rVV10 gives orthorhombic GeSbTe in No. 52 (remark: doubtful: the gap is so narrow that the bands may be inverted) a harmonic mean of the directional hole effective masses of 0.323 mₑ.
r2SCAN+SOC gives the (10-10) surface of Hf2VN3 in P-3m1 (5.4 Å film) (remark: doubtful) a density of electronic states g(E) within roughly 0.2 eV on either side of the Fermi level of 0.289 states/eV per atom.
vdW-DF3-opt1 gives the (110) face of monoclinic TiNbCN in No. 12 (thickness t = 7.8 Å) (remark: doubtful: it includes the strain energy of another functional's geometry) a surface energy of 2.60 J/m2.
r2SCAN+D3(BJ)-ATM predicts that Ca-site Sc (Sc_Ca) in monoclinic BaCaLa2Rh in No. 10 (1/6 substitution) has an energy of substitution of 0.27 eV.
PBEsol gives the (001) face of cubic Au4Al in No. 198 (thickness t = 13.8 Å) a density of electronic states g(E) within roughly 0.2 eV on either side of the Fermi level of 0.345 states/eV per atom.
r2SCAN gives Al-site Ge (Ge_Al) in L12 Pt3Al (1/8 substitution) an energy of substitution of 1.80 eV.
HISS gives a neutral Te monovacancy (V_Te) in a sheet of Cr2PdTe6 (supercell of 36 atoms) (remark: doubtful: the moment doesn't fit the electron count, so bands are partly filled on this k-mesh) a calculated energy separation between the highest filled and lowest empty states of 0.000 eV, a total spin magnetic moment of the cell of 22.84 μB and a maximum atom-resolved spin moment of 3.515 μB.
r2SCAN predicts that Al-site Ge (Ge_Al) in monoclinic aluminium orthovanadate in No. 13 (1/4 substitution) has an energy of substitution of 3.86 eV.
HSE06 predicts that monoclinic Sc3AlO6 in No. 12 has a calculated max. energy gap near EF of 4.965 eV and a calculated energy separation between the highest filled and lowest empty states of 4.965 eV.
r2SCAN+rVV10 predicts that a neutral Ni monovacancy (V_Ni) (next to 6 Fe and 6 Ni) in rhombohedral Fe3PtNi4 in No. 166 (supercell of 32 atoms) has a density of electronic states g(E) within roughly 0.4 eV on either side of the Fermi level of 0.792 states/eV per atom, a near-EF spin polarization of -66.06 % and a maximum atom-resolved spin moment of 3.083 μB.
rev-vdW-DF2 gives Ge-site Sn (Sn_Ge) (5-fold site) in tetragonal LaCoGe3 in No. 107 (1/15 substitution) a density of electronic states g(E) within roughly 0.4 eV on either side of the Fermi level of 0.408 states/eV per atom.
r2SCAN predicts that the (110) face of tetragonal Fe4CoPt2Ni in No. 99 (thickness t = 9.4 Å) (remark: doubtful) has a near-EF spin polarization of -56.68 %.
HSE12 gives the (110) face of tetragonal Fe4GaAl5 in No. 123 (thickness t = 6.2 Å) a magnetic moment of 1.02 Bohr magnetons per atom.
PBEsol predicts that the (100) surface of Na4LiI5 in Immm (6.7 Å film) has a surface energy of 0.24 J/m2.
PBEsol gives monoclinic Mg2TaN3 in No. 15 a bulk modulus B of 154 GPa.
HSE06 gives the (001) surface of BaSn2O3 in Imma (15.4 Å film) an E_vac − E_CBM of 3.02 eV.
HSE06 gives orthorhombic MnGaAl in No. 38 a magnetic moment of 1.12 Bohr magnetons per atom.
PET-OMat-S (machine-learned potential) predicts that tetragonal Sc4CS3 in No. 139 has a bulk modulus B of 103 GPa.
HSE06 predicts that the (110) face of cubic KNa2Sb in No. 225 (thickness t = 10.9 Å) has a valence band maximum below the vacuum level of 3.36 eV.
r2SCAN predicts that the (001) face of monoclinic Ir2Co5 in No. 12 (thickness t = 5.6 Å) (remark: doubtful: two programs disagree under PBEsol) has a density of electronic states g(E) within roughly 0.2 eV on either side of the Fermi level of 0.832 states/eV per atom, a near-EF spin polarization of -61.79 % and a maximum atom-resolved spin moment of 2.198 μB.
HSE12s predicts that the (100) face of tetragonal VSn2 in No. 140 (thickness t = 10.0 Å) has a density of electronic states g(E) within roughly 0.2 eV on either side of the Fermi level of 0.525 states/eV per atom.
r2SCAN gives monoclinic BaCa4Te3Se2 in No. 8 (remark: doubtful) an electron band mass of 0.39 mₑ.
PET-OMAD-S (machine-learned potential) predicts that monoclinic InAl2P3 in No. 9 has an average volume per atom of 21.9 Å³/atom.
HISS predicts that a 2D form of Sn2S3Te has an E_vac − E_CBM of 5.26 eV.
MACE-MPA-0 (machine-learned potential) gives the (11-20) face of rhombohedral SrMgPd4Sn2 in No. 166 (thickness t = 6.8 Å) a surface energy of 0.80 J/m2.
r2SCAN+rVV10 gives Ni-site Zn (Zn_Ni) in rhombohedral BiNiF6 in No. 148 (1/4 substitution) (remark: doubtful: the cells may differ in a second way, such as a distortion that only some of them made, so their differences needn't come from the stated change) an energy of substitution of -0.80 eV.
rev-vdW-DF2 predicts that Zr-site Nb (Nb_Zr) in rhombohedral Hf2ZrC2 in No. 166 (1/7 substitution) (remark: doubtful: it includes the strain energy of another functional's geometry) has an energy of substitution of 0.39 eV.
rev-vdW-DF2 gives a neutral Se self-interstitial (Se_i) in monoclinic Y4GeBiSe2 in No. 10 (supercell of 32 atoms) a density of electronic states g(E) within roughly 0.4 eV on either side of the Fermi level of 0.280 states/eV per atom.
optB88-vdW gives a neutral Ag self-interstitial (Ag_i) in tetragonal Ba2MgAg3Zn4 in No. 115 (30-atom supercell, referenced to the pure elements) (remark: doubtful: it includes the strain energy of another functional's geometry) an E_form of 0.95 eV.
HSE06 gives the (11-20) surface of CsLuTe2 in R-3m (6.6 Å film) a valence band maximum below the vacuum level of 4.24 eV.
In the lab, bulk AlP (F-43m) shows a band gap of 2.45 eV (300 K, indirect absorption edge). PBEsol+D3(BJ) gives the (001) face of tetragonal aluminum monophosphide in No. 136 (thickness t = 7.8 Å) a calculated VBM–CBM gap of 2.03 eV.
HISS predicts that the (001) face of tetragonal Mo4AlS8 in No. 119 (thickness t = 9.7 Å) (remark: doubtful: this k-mesh is coarse for a metal) has a valence band maximum below the vacuum level of 5.89 eV.